Rh4ZrY3 in P4/mmm; optB88-vdW (remark: doubtful: it includes the strain energy of another functional's geometry); formation energy from the elements -0.89 eV atom⁻¹
CdZnCu2Ni2Y2 in Pm, 1:1 superlattice; SevenNet-0 (machine-learned potential); cell volume per atom 17.9 A^3/atom
HfRbCsF4Br2 in Cm, 1:1 superlattice; r2SCAN; Cs–neighbour distance averaged over the 4 closest atoms 3.053 Å; Rb–neighbour distance averaged over the 4 closest atoms 2.893 Å
Sb2SSe2, ultrathin sheet, double layer, interlayer rotation 180°, Se at the S top site; optB88-vdW; E_vac − E_CBM 5.11 eV
Sc2Se3, sheet, two layers, parallel, Se over a deeper Se; HSE06+D3; calculated bandgap 2.29 eV
AlCo4Mn2Ge in P4/mmm, 1:1 superlattice; r2SCAN; formation energy from the elements -0.35 eV atom⁻¹
WFe3 in Cmcm; RPA@PBEsol (remark: doubtful: it includes the strain energy of another functional's geometry); formation energy from the elements 0.10 eV atom⁻¹
epsilon-Cu3Sn in Pmmn; PET-OMat-S (machine-learned potential); cell volume per atom 14.5 A^3/atom; vs experiment: volume 14.05 Å³/atom (diffraction)
Sn2Zr2S4Se3Te in P3m1, 4:4 superlattice; r2SCAN+D3(BJ); density of states N(E) averaged over approximately EF ± 0.4 eV 0.167 states/eV per atom
TiZrO4 in Pmma, 2:2 superlattice; DD-RSH-CAM+SOC; calculated bandgap 4.44 eV; vs experiment: TiZrO4 (alloy, Pbcn): band gap 3.65 eV (diffuse reflectance at room temperature)
Rb2Sn2AsBi in P3m1; WC (remark: doubtful: the gap is so narrow that the bands may be crossed or inverted); calculated bandgap 0.08 eV
PtMn4 in I4/m; PBEsol (remark: not the ground state; doubtful); formation energy from the elements -0.05 eV atom⁻¹
AuCuNi4 in P-3m1, 1:1 superlattice; r2SCAN; density of states N(E) averaged over approximately EF ± 0.4 eV 0.873 states/eV per atom; spin polarisation of the electronic states near the Fermi level -65.54 %; largest single-site spin moment (m_max) 0.827 Bohr magnetons
AlCo2ZrY in Imm2; TM; calculated bandgap 0.00 eV
Ag2TiHf in P21/m, 2:2 superlattice; r2SCAN; Ti–neighbour distance averaged over the 12 closest atoms 2.961 Å; Hf–neighbour distance averaged over the 12 closest atoms 2.978 Å
TiAg in Pmma; AM05 (remark: doubtful: the result may owe much to the strain of another method's geometry); net magnetic moment μ 0.42 μB per atom